{"compound": "barium aluminum tantalate", "space_group": "Fm3̄m, cubic", "system": "at 10 GPa", "method": "G0W0+BSE", "binding energy of the lowest direct exciton [eV]": 0.717, "refractive index at 589 nm with excitons": 2.192}
{"compound": "RbSbF6", "space_group": "Fm-3m", "system": "on the lattice of CsSbF6", "method": "HSE06+BSE", "binding energy of the lowest direct exciton [eV]": 4.775, "energy of the lowest bright exciton [eV]": 4.080, "refractive index at 589 nm with excitons": 1.323}
{"compound": "CsKBe2Br6", "space_group": "Cm", "method": "HSE06+BSE", "binding energy of the lowest direct exciton [eV]": 0.701, "energy of the lowest bright exciton [eV]": 5.047, "refractive index at 589 nm with excitons": 1.861}
{"compound": "Mg2PN3", "space_group": "Cmc21", "system": "-1% uniaxial strain along [001]", "method": "HSE06+BSE", "binding energy of the lowest direct exciton [eV]": 0.590, "refractive index at 589 nm with excitons": 2.091}
{"compound": "Si2CN4", "space_group": "Aea2", "system": "+0.5% biaxial strain in the (001) plane", "method": "HSE06+BSE", "binding energy of the lowest direct exciton [eV]": 1.431, "refractive index at 589 nm with excitons": 1.880}
{"compound": "LiBSiO₄", "space_group": "I4̄, tetragonal", "method": "G0W0+BSE", "binding energy of the lowest direct exciton [eV]": 1.196, "energy of the lowest bright exciton [eV]": 9.463, "refractive index at 589 nm with excitons": 1.609}
{"compound": "anhydrite (calcium sulfate)", "space_group": "Cmcm, orthorhombic", "system": "+1.6% [100] uniaxial strain, lateral dimensions fixed", "method": "HSE06+BSE", "binding energy of the lowest direct exciton [eV]": 1.539, "energy of the lowest bright exciton [eV]": 7.233, "refractive index at 589 nm with excitons": 1.704, "observed": "unstrained CaSO4 (anhydrite, Cmcm): refractive index = 1.57"}
{"compound": "germanium disulfide", "space_group": "P3₁21, trigonal", "method": "HSE06+BSE", "binding energy of the lowest direct exciton [eV]": 0.368, "energy of the lowest bright exciton [eV]": 2.708, "refractive index at 589 nm with excitons": 2.804, "observed": "GeS2 (amorphous): refractive index = 2.1635 (at 532 nm)"}
{"compound": "lithium cyanide", "space_group": "Pmmn, orthorhombic", "method": "HSE06+BSE", "binding energy of the lowest direct exciton [eV]": 2.227, "energy of the lowest bright exciton [eV]": 4.314, "refractive index at 589 nm with excitons": 1.804}
{"compound": "RbLi₂F₃", "space_group": "I4/mmm, tetragonal", "method": "HSE06+BSE", "binding energy of the lowest direct exciton [eV]": 1.567, "energy of the lowest bright exciton [eV]": 8.094, "refractive index at 589 nm with excitons": 1.515}
{"compound": "monoclinic aluminum niobate", "system": "(001)-plane biaxial strain: +2%, cell clamped out of plane", "method": "HSE06+BSE", "binding energy of the lowest direct exciton [eV]": 1.181, "energy of the lowest bright exciton [eV]": 4.309, "refractive index at 589 nm with excitons": 2.093}
{"compound": "Zr2TiGeO8", "space_group": "Imm2", "method": "HSE06+BSE", "binding energy of the lowest direct exciton [eV]": 0.462, "refractive index at 589 nm with excitons": 2.286}
{"compound": "magnesium cyanamide", "space_group": "P6₃/mmc, hexagonal", "method": "HSE06+BSE", "binding energy of the lowest direct exciton [eV]": 1.226, "refractive index at 589 nm with excitons": 1.897}
{"compound": "RbScMgBr6", "space_group": "P312", "method": "HSE06+BSE", "binding energy of the lowest direct exciton [eV]": 1.713, "energy of the lowest bright exciton [eV]": 3.171, "refractive index at 589 nm with excitons": 1.929}
{"compound": "Cs₂AgBr", "space_group": "P4/mmm, tetragonal", "system": "in the unit cell of Cs₂AgI", "method": "G0W0+BSE", "binding energy of the lowest direct exciton [eV]": 0.592, "energy of the lowest bright exciton [eV]": 2.405}
{"compound": "scheelite LuNbO4", "space_group": "I41/a", "method": "HSE06+BSE", "remark": "doubtful", "binding energy of the lowest direct exciton [eV]": 0.808, "energy of the lowest bright exciton [eV]": 5.071, "refractive index at 589 nm with excitons": 2.224}
{"compound": "HfSiO4", "space_group": "I41/a", "system": "on the lattice of TiSiO4", "method": "HSE06+BSE", "binding energy of the lowest direct exciton [eV]": 0.986, "energy of the lowest bright exciton [eV]": 6.154, "refractive index at 589 nm with excitons": 1.965}
{"compound": "wolframite-type MgWO4", "space_group": "P2/c", "system": "+2.25% shear strain between [100] and [010]", "method": "HSE06+BSE", "binding energy of the lowest direct exciton [eV]": 1.076, "energy of the lowest bright exciton [eV]": 4.034, "refractive index at 589 nm with excitons": 2.194, "observed": "unstrained MgWO4 (P2/c): refractive index = 2.167 (at 1064 nm, greatest principal value, prisms)"}
{"compound": "KHI₂", "space_group": "C2/c, monoclinic", "method": "HSE06+BSE", "binding energy of the lowest direct exciton [eV]": 1.297, "energy of the lowest bright exciton [eV]": 3.778, "refractive index at 589 nm with excitons": 2.098}
{"compound": "magnesium orthogermanate", "space_group": "P3̄m1, trigonal", "method": "HSE06+BSE", "binding energy of the lowest direct exciton [eV]": 0.690, "refractive index at 589 nm with excitons": 1.815, "observed": "Mg2GeO4 (spinel, Fd-3m): refractive index = 1.768 (at 589 nm)"}
{"compound": "scheelite calcium tungstate", "system": "under biaxial strain of +0.75% in the (001) plane", "method": "HSE06+BSE", "binding energy of the lowest direct exciton [eV]": 1.440, "energy of the lowest bright exciton [eV]": 4.580, "refractive index at 589 nm with excitons": 2.045, "observed": "unstrained CaWO4 (scheelite, I41/a): refractive index = 1.92 (at 589 nm, mean index)"}
{"compound": "post-aragonite strontium carbonate", "method": "HSE06+BSE", "binding energy of the lowest direct exciton [eV]": 2.261, "energy of the lowest bright exciton [eV]": 5.908, "refractive index at 589 nm with excitons": 1.814, "observed": "SrCO3 (Pnma): refractive index = 1.61 (at 589 nm)"}
{"compound": "Ba2FeTaO6", "space_group": "Fm-3m", "method": "HSE06+BSE", "remark": "not the ground state", "binding energy of the lowest direct exciton [eV]": 0.505, "refractive index at 589 nm with excitons": 2.361}
{"compound": "hexagonal lanthanum oxide", "space_group": "P3̄m1, trigonal", "system": "[11̄00], [0001] shear strain component = +3.6%", "method": "HSE06+BSE", "remark": "doubtful", "binding energy of the lowest direct exciton [eV]": 0.492, "refractive index at 589 nm with excitons": 2.205, "observed": "unstrained La2O3 (P-3m1): refractive index = 1.89 (at 2000 nm)"}
{"compound": "AlPS4", "space_group": "I-4", "method": "HSE06+BSE", "binding energy of the lowest direct exciton [eV]": 0.578, "refractive index at 589 nm with excitons": 2.401}
{"compound": "TlSnBr₃", "space_group": "R3̄, rhombohedral", "system": "in the unit cell of TlSnCl₃", "method": "HSE06+BSE", "binding energy of the lowest direct exciton [eV]": 0.458, "refractive index at 589 nm with excitons": 2.833}
{"compound": "Rb₂GeF₄Br₂", "space_group": "I4/mmm, tetragonal", "method": "HSE06+BSE", "binding energy of the lowest direct exciton [eV]": 2.166, "energy of the lowest bright exciton [eV]": 4.075, "refractive index at 589 nm with excitons": 1.671}
{"compound": "Ra₂LaBiO₆", "space_group": "C2/m, monoclinic", "method": "HSE06+BSE", "remark": "doubtful", "binding energy of the lowest direct exciton [eV]": 0.633, "refractive index at 589 nm with excitons": 2.224}
{"compound": "TlSbF4", "space_group": "C2", "system": "+1% biaxial strain in the (001) plane", "method": "HSE06+BSE", "binding energy of the lowest direct exciton [eV]": 1.290, "energy of the lowest bright exciton [eV]": 4.164, "refractive index at 589 nm with excitons": 1.864}
{"compound": "Cs₂O₈IBr", "space_group": "I4̄m2, tetragonal", "system": "under biaxial strain of +1% in the (001) plane", "method": "HSE06+BSE", "binding energy of the lowest direct exciton [eV]": 2.854, "energy of the lowest bright exciton [eV]": 3.185}
{"compound": "CsCuC₂", "space_group": "P4₂/mmc, tetragonal", "system": "uniaxial strain ε = +1.5% along [110]", "method": "HSE06+BSE", "binding energy of the lowest direct exciton [eV]": 0.712}
{"compound": "CsAsO₃", "space_group": "Pmmn, orthorhombic", "method": "G0W0+BSE", "binding energy of the lowest direct exciton [eV]": 2.262, "energy of the lowest bright exciton [eV]": 4.858, "refractive index at 589 nm with excitons": 1.670}